Calculated properties

When ErIrSi3 (space group I4mm) (-0.8% [001] uniaxial strain) is calculated with PBEsol+SOC, the net magnetic moment is 0.48 μB per atom.
We ran PBEsol on CuNiO2 (space group C2/m) (UUD spin structure) and found that its net magnetic moment is 0.08 μB per atom.
We ran PBEsol on FeCu2Ga (space group P4/mmm) and found that its net magnetic moment is 0.37 μB per atom.
When CsCrSO6 (space group P312) (parallel magnetic moments) is calculated with GAM, the net magnetic moment is 0.11 μB per atom.
We ran DD-RSH-CAM on BaSrCrNbO6 (space group F-43m) (magnetic moments reversed on every other (001) plane) and found that its net magnetic moment is 0.00 μB per atom.
We ran HSE06 on K2VBr6 (space group Fm-3m) (ferromagnetic order) and found that its net magnetic moment is 0.11 μB per atom.
We ran BEEF-vdW on RuCuF6 (space group P-31c) and found that its net magnetic moment is 0.38 μB per atom.
When Fe3Mn2Pt4Au3 (space group P2/m) is calculated with HSE06, the net magnetic moment is 1.07 μB per atom.
When Ti4CoCu8Al3 (space group P4/mmm) (-1.6% biaxial strain in the (001) plane) is calculated with HISS (remark: doubtful: the cells may be in different spin or electronic states, so their differences needn't come from the stated change), the net magnetic moment is 0.39 μB per atom.
We ran LDA on Pu2Pt2In (space group P4/mbm) (remark: not the ground state) and found that its net magnetic moment is 2.00 μB per atom.
Experiment gives UPSe (I4/mmm) a saturation moment per atom of 0.3433 μB (5 K, spontaneous moment from easy-axis magnetisation). When UPSe (space group P4/nmm) is calculated with PBEsol+SOC (remark: doubtful), the net magnetic moment is 0.51 μB per atom.
When Sr2PdCoSi2 (space group P-4m2) is calculated with MS-PBEl, the net magnetic moment is 0.15 μB per atom.
We ran LDA on Hf2Co6C (space group Fm-3m) (spins ferromagnetic) and found that its net magnetic moment is 0.18 μB per atom.
When Mg3Mn3Se2Te4 (space group P3m1) is calculated with vdW-DF, the net magnetic moment is 1.24 μB per atom.
We ran r2SCAN on beta-uranium disilicide (biaxially strained by +2% in the (10-10) plane) and found that its net magnetic moment is 0.79 μB per atom.
We ran r2SCAN on Mn2ReAl5 (space group Amm2) and found that its net magnetic moment is 0.72 μB per atom.